Simulation summary

Sr2CdAs2(100) surface (space group Cmc21, no. 36), 4.4 Å thick film by r2SCAN+D3(BJ)-ATM -> electron affinity 2.68 eV
Hf4Nb2Al3C3 (space group C2/c), neutral H interstitial, 24-atom cell, from the pure elements by OFR2 (remark: doubtful: it includes the strain energy of another functional's geometry) -> E_f -0.55 eV
Sr3Pd8Au (space group C2/m, no. 12), neutral Sr on the Pd site (7-fold site), 36-atom supercell, elemental reference states by DFT-HSE06 (remark: doubtful: it includes the strain energy of another functional's geometry) -> E_f 0.73 eV
Li2ZrF6 (space group P-31m, no. 162) by DFT-HSE06 -> cell volume per atom 11.2 Å³/atom [lab value: volume = 11.12 Å³/atom (diffraction)]
Ga6PAs2Sb3 (space group Cm, no. 8) by DFT-HSE06 -> calculated largest spacing between adjacent energy levels near the Fermi level 0.667 eV, calculated energy of the lowest unoccupied state relative to the highest occupied state 0.667 eV
Ti2FeIr (space group P4/mmm) by DFT-r2SCAN -> net magnetic moment μ 0.18 μB per atom
TiNbW4N6 (space group Pmm2, no. 25), neutral vacancy on the Ti sublattice, 48-atom supercell, elemental reference states by vdW-DF3-opt1 (remark: doubtful: it includes the strain energy of another functional's geometry) -> E_f 2.29 eV
MnCoAlB2(010) surface (space group Amm2, no. 38), 10.1 Å thick film by DFT-PBEsol -> nearest-neighbor distance averaged over all atoms 1.977 angstrom, slab thickness between the outermost nuclei 8.720 angstrom, shortest interatomic distance 1.743 angstrom